According to PET-OMat-S (machine-learned potential), MnFe<sub>2</sub>Ni (space group I4/mmm) has an elastic stiffness c44 of 120.3 GPa, a ν<sub>VRH</sub> of 0.275, a longitudinal wave velocity of the polycrystalline aggregate of 5.725 km/s, a polycrystalline transverse sound velocity of 3.191 km/s and an elastic-constant Debye temperature T<sub>D</sub> of 471.0 K.
According to DFT (r2SCAN), ordered Mg<sub>0.25</sub>Cd<sub>0.25</sub>Hg<sub>0.5</sub>S (space group I-42m) has a directionally averaged hole effective mass (harmonic mean) of 0.332 m0.
At the DFT (r2SCAN) level, β-molybdenum digermanide (space group I4/mmm) (-3.6% uniaxial strain along [100], other dimensions held) (remark: without LO-TO splitting) shows a highest optical phonon frequency at Γ of 272 cm^-1.
According to SG4, Ca<sub>3</sub>CdO<sub>4</sub> (space group Cmmm) has an ε<sub>s</sub> of 16.
At the r2SCAN+rVV10 level, ScInAlN<sub>3</sub> (space group P3m1) (+2% biaxial strain in the (0001) plane, other dimensions held) shows a strain-induced change in total energy of 14.16 meV/atom and an average in-plane stress (σ<sub>xx</sub> + σ<sub>yy</sub>)/2 (tensile > 0) of 10.32 GPa.
According to HSE12s, PrGaSe<sub>2</sub> (space group Pm) has a maximum site-projected spin moment of 1.922 Bohr magnetons.
According to hybrid DFT (HSE06), MgCN2 (space group P63/mmc) (-1.2% uniaxial strain along [1-100]) has a lattice parameter along the a axis of 3.242 Å, a unit cell dimension c of 9.419 Å, a mass per unit volume of 2.474 g/cc, an average nearest-neighbor distance of 1.462 Å, a minimum distance from N to its nearest neighbors of 1.221 Å and a maximum first-shell bond length around nitrogen of 1.221 Å.
According to optB86b-vdW, Ba<sub>4</sub>PC (space group P2/m) has a near-Fermi-level density of states (DOS, window half-width ≈ 0.2 eV) of 0.744 states/eV per atom.
At the hybrid DFT (HSE06) level, La<sub>2</sub>PtCu (space group Amm2) shows a polycrystalline transverse sound velocity of 1.268 km/s and an elastic-constant Debye temperature T<sub>D</sub> of 144.9 K.
According to DFT-PBEsol, Ba2TiMn3As4O2 (space group Fmmm) (remark: not the ground state) has an enthalpy of mixing ΔH<sub>mix</sub> from the P4/mmm end members BaTi<sub>2</sub>As<sub>2</sub>O and BaMn<sub>2</sub>As<sub>2</sub>O of -10.15 meV/atom, a ν<sub>VRH</sub> of 0.267, a longitudinal wave velocity of the polycrystalline aggregate of 4.557 km/s, a polycrystalline transverse sound velocity of 2.569 km/s and an elastic-constant Debye temperature T<sub>D</sub> of 324.5 K.
According to AM05, ordered Hf<sub>0.75</sub>Zr<sub>0.25</sub>VGe (space group I4mm) has a near-Fermi-level density of states (DOS, window half-width ≈ 0.4 eV) of 0.478 states/eV per atom.
At the DFT (r2SCAN) level, CuPt3Al8 (space group Pm-3m) shows a mass per unit volume of 7.107 g/cc, an average nearest-neighbor distance of 2.525 Å, a lattice parameter along the a axis of 5.868 Å and a Cu-site bond length averaged over the 8 nearest neighbours of 2.518 Å.
At the DFT (r2SCAN) level, Mn3Zn2Al (space group Cmmm) shows a formation energy per atom of -0.2 eV atom⁻¹.
At the r2SCAN+D3(BJ) level, P<sub>2</sub>Se (space group P2<sub>1</sub>/m) shows a volume per atom of 21 Å^3/atom.
At the r2SCAN+rVV10 level, ZrWS<sub>3</sub>Te (space group P3m1) shows a volume per atom of 22 Å^3/atom.
According to DFT-PBEsol, magnesium orthogermanate (Mg<sub>2</sub>GeO<sub>4</sub>) (space group Fddd) (remark: without LO-TO splitting) has a highest optical phonon frequency at Γ of 771 cm^-1. Experiment gives Mg2GeO4 (Fd-3m) a highest zone-centre phonon of 777 cm⁻¹ (powder, Raman).